Computed values

barium copper oxide (BaCu2O2) (I4_1/amd), uniaxial [100] strain of +2%, laterally clamped / optB88-vdW / calculated band gap: 1.28 eV
zinc aluminum zirconium nitride (ZnAl2ZrN4) (Pm) / MACE-MPA-0+D3(BJ) (machine-learned potential) (remark: without LO-TO splitting) / top optical phonon: 727 cm-1
PdAuIn intermetallic (I4mm), ε_[001] = -1.5%, uniaxial / WC / calculated band gap: 0.00 eV
NbTa2SiC4 (P3m1) / DFT-PBEsol / energy of formation: 0.06 eV/atom
Ga4NAs3 (Cm), at 10 GPa / MS0 / density of states within about 0.2 eV of the Fermi level: 0.028 states/eV per atom
V2Pb intermetallic (I4/mmm), using the V2Sn cell parameters / r2SCAN-L / density of states within about 0.2 eV of the Fermi level: 0.643 states/eV per atom / mean Fermi velocity: 2.942 10⁵ m/s
kyanite (Al2SiO5), (100) in-plane biaxial strain of -3.6%, no out-of-plane cell relaxation / HSE06+BSE / refractive index at 589 nm with excitons: 1.744; vs measured: unstrained Al2SiO5 (kyanite, P-1): refractive index 1.72 (natural mineral)
samarium nickel zinc oxide (Sm2NiZnO6) (C2/m) / DFT-PBEsol / volume: 10.8 Å³/atom
Co2Ag3Cu3 intermetallic (Amm2), shear strain of +4.5% between the [010] and [001] directions / DFT-PBEsol / mean distance to the nearest neighbour: 2.516 Å / shortest distance from Ag to its first shell of neighbours: 2.603 Å / longest distance from Ag to its first shell of neighbours: 2.990 Å
tantalum niobium carbide (TaNb5C6) (R32) / DFT-PBEsol / density of states within about 0.4 eV of the Fermi level: 0.424 states/eV per atom
MnNi2Li (Fm-3m), on the lattice of MnPd2Li / DFT-PBEsol / elastic Debye temperature: 325.2 K
PtRu3Zr2Si2Ge (Amm2) / vdW-DF2 (remark: doubtful: the average over energy may be far from the value at the Fermi level itself, and can even change the other way) / density of states within about 0.2 eV of the Fermi level: 0.610 states/eV per atom
cubic titanium disulphide, (110) plane strained biaxially by -1% / DFT (LDA) / volume: 17.7 Å³/atom; vs measured: unstrained TiS2 (C2/m): volume 39.12 Å³/atom (diffraction)
CoV intermetallic (Pm-3m) / SCAN (remark: doubtful: the average over energy may be far from the value at the Fermi level itself, and can even change the other way) / density of states within about 0.2 eV of the Fermi level: 0.467 states/eV per atom
tantalum germanide (Ta2Ge) (I4/mcm) / r2SCAN+SOC (remark: doubtful: it includes the strain energy of another functional's geometry) / energy of formation: -0.35 eV/atom
V5Mn3 (P4/mmm) / PET-OMat-S (machine-learned potential) / lowest optical phonon at the zone centre (negative if imaginary): 97.72 cm⁻¹